BaGa₂As₂ (space group P2/m) was studied in r2SCAN+rVV10 shifted to the HSE06 gap, where its refractive index n (λ → ∞) equals 3.52, its high-frequency dielectric constant equals 12.4, its real refractive index (589 nm) equals 4.40, its long-wavelength refractive-index anisotropy equals 0.133, its double refraction for 589 nm light equals 0.326 and its direct absorption onset at α = 1 μm⁻¹ equals 0.95 eV.
Within r²SCAN, AgRhF₇ (space group Pnma) is found to have an atomic volume of 15.3 Å³/atom.
Within r²SCAN, Ni₂Cu₇Zn₃ (space group I4/mmm) is found to have an imaginary part of the interband dielectric function at 3 eV of 7.1 and an imaginary part of the interband dielectric function at 5 eV of 8.3.
RuPS (space group P2₁) was studied in r²SCAN, where its E_form equals -0.73 eV/atom.
Within r²SCAN, Mn₂FeAs (space group F4̄3m) is found to have a volume scaling exponent of the magnetic moment of 1.09 and a B of 92.6 GPa.
BaMg₄In (space group Cmcm) was studied in r²SCAN, where its C44 equals 8.6 GPa, its C55 equals 32.4 GPa and its C66 equals 21.7 GPa.
Within r²SCAN, Y2O3 (space group P21/m) is found to have an atomic volume of 14.0 Å³/atom. Experimentally, Y2O3 (Ia-3) has a volume of 14.90 Å³/atom (295 K, diffraction).
Ba₂PdRuO₆ (space group I4/m) was studied in r²SCAN, where its Ru–O nearest-neighbor distance equals 1.92 angstrom, its Pd–O nearest-neighbor distance equals 2.00 angstrom and its Ba–O nearest-neighbor distance equals 2.76 angstrom.
CaYAuTe₃ (space group Cmcm) was studied in r2SCAN+rVV10, where its 4d orbital population per Y atom (occupied states) equals 2.0, its 5d orbital population per Au atom (occupied states) equals 9.8, its mean energy of the filled gold 5d states measured from the valence band edge equals -4.51 eV, its 5s orbital population per Te atom (occupied states) equals 1.8, its mean energy of the filled tellurium 5s states measured from the valence band edge equals -11.42 eV and its 5p orbital population per Te atom (occupied states) equals 4.8.
ScHf3Zr2 (space group P-62m) was studied in r²SCAN, where its 3d orbital population per Sc atom (occupied states) equals 1.8, its occupied Sc 3d band center relative to the Fermi level equals -1.31 eV, its 5d orbital population per Hf atom (occupied states) equals 3.0, its occupied Hf 5d band center relative to the Fermi level equals -1.49 eV, its 4d orbital population per Zr atom (occupied states) equals 3.1 and its occupied Zr 4d band center relative to the Fermi level equals -1.45 eV.
Within r²SCAN, Nb₃O₇F (space group Cmmm) is found to have an energy above the ground-state hull of 76 meV atom⁻¹, a cohesion energy of 6.53 eV/atom and a density ρ of 4.35 g/cm3. As measured, it has a density of 4.37 g/cm³ (orthorhombic, calculated from X-ray cell).
Within r²SCAN, Mg₂BiS (space group R3̄m) is found to have a Re εr at 633 nm wavelength of 1.6 and a dielectric loss factor ε″ at 633 nm wavelength of 8.8.